DFT results

Task: estimate the PBEsol result for the (10-10) surface of Fe2Ni [P-3m1] (10.5 Å film).
Answer: magnetic moment 2.02 μB per atom

Q: What does r2SCAN give for orthorhombic Mn₂PtNi [Cmmm]?
A: The magnetic moment is 2.24 μB per atom.

Q: What does LDA give for CoNi2Sn2S2 [C2/m] (remark: doubtful: the smearing may have much effect on the result)?
A: The magnetic moment is 0.00 μB per atom.

Q: What does PBE give for a (110) film of FeAl (about 8 Å thick)?
A: The magnetic moment is 0.68 μB per atom.

Q: What does rev-vdW-DF2 give for a (100) slab of tetragonal CeNi₂B₂C [I4/mmm] (5.4 Å film)?
A: The magnetic moment is 0.13 μB per atom.

Q: What does r2SCAN give for trigonal CoAgAl [P3m1]?
A: The magnetic moment is 0.49 μB per atom.

Q: What does PBE give for cubic Ba₂ZrRuO₆ [Fm3̄m]?
A: The magnetic moment is 0.20 μB per atom.

Q: What does PBEsol give for a (110) slab of tetragonal CoPt₃Ni₂ [P4/mmm] (7.5 Å film)?
A: The magnetic moment is 0.69 μB per atom.

Q: What does optB86b-vdW give for orthorhombic MoFe₂B₄ [Immm]?
A: The magnetic moment is 0.19 μB per atom.

Q: What does HSE06 give for a free-standing 2D crystal of NiPSe₂S (remark: not the ground state)?
A: The magnetic moment is 0.40 μB per atom.

Q: What does LDA give for a (100) slab of rutile VO₂ [P4₂/mnm] (11.3 Å film)?
A: The magnetic moment is 0.22 μB per atom.

Q: What does PBEsol give for trigonal FeCoNi [P3m1]?
A: The magnetic moment is 1.53 μB per atom.
Experimentally, Fe0.3333Co0.3333Ni0.3333 (alloy, Fm-3m) has a saturation moment per atom of 1.7 μB (5 K, SQUID magnetometry).